Calculated properties

r²SCAN gives β-silver aluminate a V/N of 13 Å³ per atom. When it is measured, the volume is 12.73 Å³/atom (diffraction).

MACE-MPA-0 (machine-learned potential) gives In5N4Sb (R3m) a V/N of 20 Å³ per atom.

PET-OMAD-S (machine-learned potential) predicts that La2ScSn2 (Immm) has a V/N of 29 Å³ per atom.

r²SCAN predicts that Ta4Rh3 (P6/mmm) has a V/N of 16 Å³ per atom.

HSE06 predicts that Co2Ir2Ni (Cm) has a V/N of 13 Å³ per atom.

Stillinger-Weber (force field) gives Zn3S2Te (R3m) a V/N of 23 Å³ per atom.

vdW-DF-cx predicts that BeHg3S2Se2 (Fmm2) (-1% biaxial strain in the (001) plane) has a V/N of 24 Å³ per atom.

PET-OMat-S (machine-learned potential) gives Zr3PdAl3Si2 (P-62m) a V/N of 17 Å³ per atom.

PBEsol gives ScPtPd2 (P4/mmm) a V/N of 15 Å³ per atom.

LDA predicts that W2Nb3C5 (P-6m2) has a V/N of 11 Å³ per atom.

SCAN gives TlBiF4 (P4/mmm) a V/N of 17 Å³ per atom.

PBEsol predicts that CuHf2Sb3 (P-4m2) has a V/N of 21 Å³ per atom. In experiments on it, the volume is 22.03 Å³/atom (diffraction).

r²SCAN predicts that K2CaIBr3 (Cm) (+3% uniaxial strain along [010]) has a V/N of 36 Å³ per atom.

PET-OMat-S (machine-learned potential) gives La4O (Pm-3m) (-1.6% biaxial strain in the (110) plane) a V/N of 27 Å³ per atom.

HISS gives Sc3RhIn2 (P4/mmm) a V/N of 20 Å³ per atom.

r²SCAN predicts that Ti4NiZn (P4/mmm) has a V/N of 15 Å³ per atom.

PET-OMat-S+D3(BJ) (machine-learned potential) predicts that beta-selenium dioxide (Pmc2_1) has a V/N of 15 Å³ per atom. Experiment gives SeO2 (P42/mbc) a volume of 14.58 Å³/atom (139 K, diffraction).

r²SCAN gives YSc2AlN4 (Cmmm) (+3.6% biaxial strain in the (010) plane) a V/N of 12 Å³ per atom.

r2SCAN0 gives CsCu3S2 (C2/m) a V/N of 20 Å³ per atom.

AM05 predicts that Sr3TiSn2O9 (P-3m1) has a V/N of 13 Å³ per atom.

GFN1-xTB (tight binding) gives SiGe (Fmmm) (-1% biaxial strain in the (001) plane) a V/N of 24 Å³ per atom.

LDA predicts that InAl5P4Sb2 (P3m1) has a V/N of 23 Å³ per atom.

HISS predicts that IrRh2Zn (I-4m2) has a V/N of 13 Å³ per atom.

LDA predicts that CaGeC (P4/nmm) has a V/N of 17 Å³ per atom.

vdW-DF-cx predicts that CsZnAs (P6_3/mmc) has a V/N of 30 Å³ per atom.

PBEsol gives CaMg2P2O8 (P-3) a V/N of 13 Å³ per atom.

MACE-MPA-0 (machine-learned potential) gives Sn2GeSe3 (P3m1) (+0.8% biaxial strain in the (11-20) plane) a V/N of 26 Å³ per atom.

PET-MAD-S 1.6+D3(BJ) (machine-learned potential) predicts that ZrTiSn2S2Se6 (Cm) has a V/N of 24 Å³ per atom.

HSE06 predicts that chalcopyrite silver aluminum sulfide (I-42d) has a V/N of 21 Å³ per atom. When it is measured, the volume is 20.80 Å³/atom (diffraction).

LDA gives HfZrS2Te2 (P3m1) a V/N of 25 Å³ per atom.

PBEsol predicts that Y2ZnAl (Fm-3m) has a V/N of 22 Å³ per atom.

B3LYP gives MgB2O4 (Cccm) a V/N of 8 Å³ per atom.